First-principles data

Q: What does r2SCAN give for Rh<sub>4</sub>NiCa<sub>2</sub>Sb<sub>3</sub> (P-4m2, #115)?
A: The computed fundamental gap including spin–orbit effects is 0.00 eV.

Task: estimate the HSE06 result for MgAg<sub>2</sub>TeSe<sub>4</sub> (Imma, #74).
Answer: computed fundamental gap including spin–orbit effects 0.00 eV

Q: What does HSE06 give for ThAsSe (P4/nmm, #129)?
A: The computed fundamental gap including spin–orbit effects is 0.00 eV.
When ThAsSe (P4/nmm) is measured, the band gap is 0 eV (metallic, no gap).

Q: What does r2SCAN give for Al<sub>3</sub>Ta<sub>2</sub> (Fdd2, #43)?
A: The computed fundamental gap including spin–orbit effects is 0.00 eV.

Q: What does r2SCAN give for Sc2Mg3AgAu2 (P-4m2)?
A: The computed fundamental gap including spin–orbit effects is 0.00 eV.

Task: estimate the r²SCAN+rVV10 result for Bi<sub>8</sub>Pd<sub>3</sub>La<sub>4</sub> (P-4m2, #115).
Answer: computed fundamental gap including spin–orbit effects 0.00 eV

Task: estimate the HSE06 result for AgSbTe<sub>2</sub> (R-3m, #166).
Answer: computed fundamental gap including spin–orbit effects 0.00 eV
When AgSbTe2 (alloy, Fm-3m) is measured, the optical gap is 0.38 eV (295 K, infrared diffuse reflectance onset).

Task: estimate the r2SCAN result for MgHfNiCu (F-43m).
Answer: computed fundamental gap including spin–orbit effects 0.00 eV

Task: estimate the r2SCAN result for AgPtMg<sub>2</sub> (Fm-3m, #225).
Answer: computed fundamental gap including spin–orbit effects 0.00 eV

Task: estimate the HSE06 result for USr<sub>4</sub>N<sub>4</sub> (C2/m, #12).
Answer: computed fundamental gap including spin–orbit effects 0.00 eV

Task: estimate the r2SCAN result for ZnPt<sub>5</sub> (C2/m, #12).
Answer: computed fundamental gap including spin–orbit effects 0.00 eV

Q: What does r2SCAN give for CuOsZr<sub>3</sub> (Cmcm, #63)?
A: The computed fundamental gap including spin–orbit effects is 0.00 eV.